{"compound": "HgCd2Te3 (100)", "space_group": "Pmn21", "system": "film thickness 6.9 Å", "method": "GAM", "electron affinity (EA) [eV]": 3.86}
{"compound": "Ga2PdPtLa (100)", "space_group": "P4/nmm", "system": "film thickness 8.6 Å", "method": "HSE12s", "work function [eV]": 3.90}
{"compound": "Ga3PdSc2", "space_group": "P63/mmc", "system": "V(Sc)⁰ center, pure-element reservoirs, 36-atom supercell", "method": "hybrid DFT (HSE06)", "remark": "doubtful: it includes the strain energy of another functional's geometry", "formation enthalpy [eV]": 1.70}
{"compound": "SnHgAgCuTe4", "space_group": "C2", "method": "DFT (r2SCAN)", "cell volume per atom [Å^3/atom]": 32.1}
{"compound": "monoclinic hafnium(IV) oxide", "method": "DFT (r2SCAN)", "a-axis lattice constant [Å]": 5.114, "unit cell dimension b [Å]": 5.182, "lattice parameter c [Å]": 5.295, "lattice angle β of the conventional cell [deg]": 99.47, "measured": "a = 5.117, b = 5.175, c = 5.291 Å (on the paper's own axes)"}
{"compound": "ordered PbSe0.5Te0.5", "space_group": "I41/amd", "method": "DFT (LDA)", "calculated width of the largest electronic gap close to EF [eV]": 0.343, "calculated HOMO-LUMO gap [eV]": 0.343, "measured": "PbSe0.5Te0.5 (alloy, Fm-3m): band gap 0.3 eV (300 K, optical gap)"}
{"compound": "Bi2Zn2Ba", "space_group": "P-3m1", "system": "Li(Zn) center, sublattice concentration 1/12", "method": "DFT (PBEsol)", "electronic density of states near the Fermi level (within about 0.4 eV) [states/eV per atom]": 0.234}
{"compound": "In3Au", "space_group": "Pmmn", "method": "DFT (r2SCAN)", "a-axis lattice constant [Å]": 3.485, "unit cell dimension b [Å]": 5.907, "lattice parameter c [Å]": 9.178, "calculated density [g/cm^3]": 9.515, "avg. NN distance rNN [Å]": 2.864, "minimum distance between any two atoms [Å]": 2.826}